Simulation summary

Formula & Symmetry & Theory & Remark & Result & experimental value \\
\hline
Al$_{2}$Cu & Immm, No. 71 & PBEsol & - & S-wave velocity of the polycrystalline material 2.653 km/s; θ$_{D}$ from elastic constants 367.3 K & Al2Cu (I4/mcm): Debye temperature 402 K (single crystal, from elastic constants, pulse-echo-overlap elastic constants at 4.2 K) \\
Ta$_{2}$VCN$_{2}$ & P3m1, No. 156 & PBEsol & doubtful & ρλ along the c-axis 112.8 10⁻¹⁶ Ω m² & - \\
CsCl-type LiAg & Pm-3m & PBEsol & - & a-axis lattice constant 3.105 angstrom; crystal density 6.366 g cm⁻³; nearest-neighbor distance averaged over all atoms 2.689 angstrom; d$_{min}$(Li–first shell) 2.689 angstrom; longest Li–neighbour distance in the first coordination sphere 2.689 angstrom & a = 3.174 Å (cubic), density 5.99 g/cm³ (CsCl type) \\
AuCu3-type ScIn3 & Pm-3m & PBE & without LO-TO splitting & maximum zone-center phonon frequency (no LO-TO splitting) 180 1/cm & - \\
LuCuS$_{2}$ & P3m1, No. 156 & PBEsol & without LO-TO splitting & maximum zone-center phonon frequency (no LO-TO splitting) 349 1/cm & - \\
VTiSi$_{4}$ & F222, No. 22 & PBE & - & cell volume per atom 13.5 Å³/atom & - \\
Li3Ga2 & R-3m & RPBE+SOC & - & near-Fermi-level density of states (DOS, window half-width ≈ 0.2 eV) 0.182 states/eV per atom & - \\
BaSi & Cmcm, No. 63 & PBEsol & doubtful & room-temperature resistivity 63.3 μΩ·cm & - \\